Calculated properties

At the PET-OMat-S (machine-learned potential) level, AlGaP2 (space group P3m1) shows a formation energy of -0.52 eV/atom.
At the MS2 level, NaNCO (space group R3m) shows a formation energy of -0.91 eV/atom. Measurements on it find a formation enthalpy of -405 kJ/mol (298.15 K, critically evaluated thermochemical data).